Computed values

ordered Mg0.25Zn0.75Te (I-42m, tetragonal) by r2SCAN -> high-frequency dielectric constant ε_∞ (r2SCAN) 7.00
Cs2PbTa2O7 (Fmm2, orthorhombic) by r2SCAN -> high-frequency dielectric constant ε_∞ (r2SCAN) 4.33
MgSnF6 (R-3, rhombohedral) by r2SCAN -> high-frequency dielectric constant ε_∞ (r2SCAN) 2.08
ordered BaHf0.5Zr0.5O3 (Fm-3m, cubic) by r2SCAN -> high-frequency dielectric constant ε_∞ (r2SCAN) 4.41
Ba2BiScO6 (Fm-3m, cubic) by r2SCAN -> high-frequency dielectric constant ε_∞ (r2SCAN) 4.62
Li4Ca3Si2N6 (P-1, triclinic) by r2SCAN -> high-frequency dielectric constant ε_∞ (r2SCAN) 4.64
BiThO3F (P4/nmm, tetragonal) by r2SCAN -> high-frequency dielectric constant ε_∞ (r2SCAN) 4.66
rock-salt BaO (Fm-3m) by r2SCAN -> high-frequency dielectric constant ε_∞ (r2SCAN) 3.89; vs experimental value: electronic permittivity 3.83
Zr2Br3Cl (Pm) by r2SCAN -> high-frequency dielectric constant ε_∞ (r2SCAN) 10.41
RaBa2Cl6 (P-3m1, trigonal) by r2SCAN -> high-frequency dielectric constant ε_∞ (r2SCAN) 2.79
RbBF4 (I-42m, tetragonal) by r2SCAN -> high-frequency dielectric constant ε_∞ (r2SCAN) 1.73
NaLaTiO4 (Ama2, orthorhombic) by r2SCAN -> high-frequency dielectric constant ε_∞ (r2SCAN) 3.78
Li4Si3O8 (I-4, tetragonal) by r2SCAN -> high-frequency dielectric constant ε_∞ (r2SCAN) 2.56
Na4TlF5 (R-3m) by r2SCAN -> high-frequency dielectric constant ε_∞ (r2SCAN) 2.87
ordered TlTe0.5S1.5 (Pnma, orthorhombic) by r2SCAN -> high-frequency dielectric constant ε_∞ (r2SCAN) 8.98
Rb3SbO2Cl4 (P4/mbm, tetragonal) by r2SCAN -> high-frequency dielectric constant ε_∞ (r2SCAN) 3.13
ordered Cs0.6Na0.2Li0.2F (Cm, monoclinic) by r2SCAN -> high-frequency dielectric constant ε_∞ (r2SCAN) 2.20
Na3AgBi2O6 (C2, monoclinic) by r2SCAN -> high-frequency dielectric constant ε_∞ (r2SCAN) 5.70
Y3Mg2N4Cl (R-3m, rhombohedral) by r2SCAN -> high-frequency dielectric constant ε_∞ (r2SCAN) 6.51
CdTe by r2SCAN -> high-frequency dielectric constant ε_∞ (r2SCAN) 7.46; vs experimental value: electronic permittivity 7.2 (zincblende, 300 K)
perovskite NaSbO3 (Pnma) by r2SCAN -> high-frequency dielectric constant ε_∞ (r2SCAN) 3.86
ZnScInS4 (Imma, orthorhombic) by r2SCAN -> high-frequency dielectric constant ε_∞ (r2SCAN) 6.73
Sr2(HSO4)2(SO4) (C2/c, monoclinic) by r2SCAN -> high-frequency dielectric constant ε_∞ (r2SCAN) 2.55
BaBe(PO4)F (Cc) by r2SCAN -> high-frequency dielectric constant ε_∞ (r2SCAN) 2.71